Simulation summary

We ran vdW-DF-C09 on trigonal PtCu2 in No. 164 (remark: without LO-TO splitting) and found that its highest Γ-point phonon frequency is 260 cm⁻¹.
When monoclinic Ba2HfZrP4 in No. 10 is calculated with MACE-MPA-0 (machine-learned potential) (remark: without LO-TO splitting), the highest Γ-point phonon frequency is 302 cm⁻¹.
We ran r²SCAN on tetragonal AgNi2AlO4 in No. 121 (+2.4% (110) biaxial strain, out-of-plane dimension fixed) (remark: doubtful: the cells may differ in a second way, such as a distortion that only some of them made, so their differences needn't come from the stated change; without LO-TO splitting) and found that its highest Γ-point phonon frequency is 697 cm⁻¹.
When hexagonal Mn2Ge in No. 194 ((0001) plane strained biaxially by +0.5%) is calculated with SevenNet-0 (machine-learned potential) (remark: without LO-TO splitting), the highest Γ-point phonon frequency is 223 cm⁻¹.
When tetragonal ZrTe (zirconium monotelluride) in No. 129 ((001) plane strained biaxially by -2.4%) is calculated with vdW-DF3-opt1 (remark: without LO-TO splitting), the highest Γ-point phonon frequency is 200 cm⁻¹.
We ran PBE0-1/3+SOC on Zn3Te2Cl2 in I213 (remark: without LO-TO splitting) and found that its highest Γ-point phonon frequency is 244 cm⁻¹.
We ran HISS on Zr5Ta in P-62m (remark: without LO-TO splitting) and found that its highest Γ-point phonon frequency is 224 cm⁻¹.
Experiment gives InNbO4 (P2/c) a highest zone-centre phonon of 817 cm⁻¹ (powder, Raman spectroscopy). When InNbO4 in F-43m is calculated with BEEF-vdW (remark: without LO-TO splitting), the highest Γ-point phonon frequency is 945 cm⁻¹.
We ran PET-MAD-S 1.6 (machine-learned potential) on rhombohedral AlB4As5 in No. 160 (remark: without LO-TO splitting) and found that its highest Γ-point phonon frequency is 673 cm⁻¹.
We ran r²SCAN+rVV10 on 2H-vanadium ditelluride (remark: without LO-TO splitting) and found that its highest Γ-point phonon frequency is 300 cm⁻¹.
We ran PET-OMat-S (machine-learned potential) on trigonal MgZn3Se4 in No. 156 (remark: without LO-TO splitting) and found that its highest Γ-point phonon frequency is 307 cm⁻¹.
We ran PBEsol on tetragonal Ru3InSi2 in No. 123 (remark: without LO-TO splitting) and found that its highest Γ-point phonon frequency is 402 cm⁻¹.